Calculated properties

DFT (PBEsol) run on In2AlSb3 in Cmcm finished: calculated density = 6.759 g/cc, average nearest-neighbor distance ⟨dNN⟩ = 2.909 Å, a-axis lattice constant = 5.868 Å, lattice parameter b = 18.94 Å, c lattice constant = 5.498 Å
DFT (PBEsol) run on MnP-type palladium monosilicide in Pnma, +1.5% uniaxial strain along [010] finished: V/N = 14.6 Å3/atom [experimental value: unstrained PdSi (Pnma): volume = 14.65 Å³/atom (diffraction)]
r2SCAN+D3(BJ) run on monoclinic Ni2VTe6 in C2/m, at 1.5 GPa finished: V/N = 24.1 Å3/atom
BEEF-vdW run on orthorhombic PdNb5TiTa in Immm, -1.2% uniaxial strain along [100] finished: V/N = 17.5 Å3/atom
vdW-DF2 run on orthorhombic MnNaRbF5 in Pmmm (remark: doubtful: it includes the strain energy of another functional's geometry) finished: E_f = -2.98 eV per atom
optB88-vdW run on orthorhombic Ti2NbZrSi4 in Pmmm finished: electronic DOS in a window of about ±0.2 eV centered on the Fermi energy = 0.556 states/eV per atom
r2SCAN meta-GGA run on orthorhombic Ag4Au3 in Immm, +2.25% uniaxial strain along [100] finished: V/N = 17.5 Å3/atom
PBEsol+U run on LiNiO6I in P312 finished: electron band mass = 2.53 m₀
r2SCAN meta-GGA run on trigonal Zn2BeSe2Te in P3m1 finished: electron band mass = 0.16 m₀
HSE06+D3 run on C12H12N2Te2 in P-1 finished: V/N = 11.7 Å3/atom [experimental value: volume = 11.63 Å³/atom (93 K, diffraction)]
r2SCAN+rVV10 run on HfZr3Ni2Ge2Si2 in Cm, at 2.5 GPa finished: electronic DOS in a window of about ±0.2 eV centered on the Fermi energy = 0.539 states/eV per atom
GFN1-xTB (tight binding) run on orthorhombic Ge3Si2 in Imma finished: V/N = 23.4 Å3/atom
rev-vdW-DF2 run on KTaI6 in C2/m finished: harmonic mean of the directional hole effective masses = 1.200 m₀
rVV10 run on monoclinic C16H8F2N2S2 in P2_1/c finished: average S-site bond length (first coordination sphere) = 1.677 Å
PET-MAD-S 1.6 (machine-learned potential) run on WMo2Al8 in C2/m finished: G_VRH = 108.0 GPa, Hill Young's modulus EH = 259.8 GPa, Voigt-Reuss-Hill Poisson ratio ν_VRH = 0.202, longitudinal sound speed in the polycrystalline material = 6.955 km/s, vt (polycrystal) = 4.250 km/s, θD from the mean sound velocity = 567.4 K
r2SCAN meta-GGA run on trigonal IrMgKCl6 in P312, on the lattice of RbMgIrCl6 finished: median optical transition energy E_med = 9.561 eV
HSE06 hybrid DFT run on cubic potassium antimony hexafluoride in Fm-3m finished: calculated energy band gap = 7.46 eV
DFT-LDA run on Zn3STe2 in P1 finished: calculated lowest direct band-gap energy E_dir = 0.513 eV
rVV10 run on monoclinic C8H7AsO2 in P2_1 finished: V/N = 11.1 Å3/atom
HSE06+BSE run on monoclinic GaIn3P4O16 in C2 finished: real part of the complex refractive index at 589 nm with excitonic effects = 1.933
DFT-LDA run on tetragonal Cu2AgAsSe4 in I-42m finished: electronic DOS in a window of about ±0.2 eV centered on the Fermi energy = 0.220 states/eV per atom
PET-OMAD-S (machine-learned potential) run on monoclinic In5BP4Sb2 in Pm finished: θD from the mean sound velocity = 266.0 K
PET-OMat-S (machine-learned potential) run on trigonal W3Si5C8 in P3m1 finished: G_VRH = 99.25 GPa, Hill Young's modulus EH = 258.3 GPa, C11 = 359.5 GPa, C12 = 165.0 GPa, C13 = 106.1 GPa, C33 = 478.6 GPa
HSE06 hybrid DFT run on hexagonal CuNiLaNaAs2 in P-6m2, +1.6% biaxial strain in the (0001) plane, other dimensions held finished: electronic DOS in a window of about ±0.4 eV centered on the Fermi energy = 0.321 states/eV per atom, strain energy Es = 6.593 meV per atom, half-trace of the in-plane stress tensor (compression negative) = 3.097 GPa